DFT results

* monoclinic Mg2ZnN2 (space group C2/c): DFT (r2SCAN) magnetic moment 0.0 μB per atom
* tetragonal BaAl2Si2 (space group I4/mmm): DFT (r2SCAN) mean atomic volume 23 Å^3/atom; vs experiment: BaAl2Si2 (Pnma): volume 23.16 Å³/atom (298 K, diffraction)
* TiSnF8 (space group Pmn21): r²SCAN+rVV10 mean atomic volume 13 Å^3/atom
* cubic Cs2RuPbH6 (space group Fm-3m): DFT (r2SCAN) calculated E_gap 0.5 eV
* LiYSF2 (space group Amm2): DFT (r2SCAN) magnetic moment 0.0 μB per atom
* La2MgBi2I2 (space group R-3m): hybrid DFT (HSE06) calculated direct band gap 1.49 eV
* rhombohedral Er2Rh3Ga (space group R-3m), element: H: DFT (r2SCAN) (remark: 4f levels left out) average binding energy Eb of H in the voids of the host lattice 0.27 eV atom⁻¹, ΔV/V0 on H insertion 7.0 %, hydrogen atoms accommodated per host formula unit 2, decomposition energy after filling with hydrogen (negative if stable) 53 meV/atom, volume expansion per absorbed hydrogen atom 3.7 Å3
* tetragonal Cs2GeF6 (space group P4_2/mnm): r²SCAN+rVV10 magnetic moment 0.0 μB per atom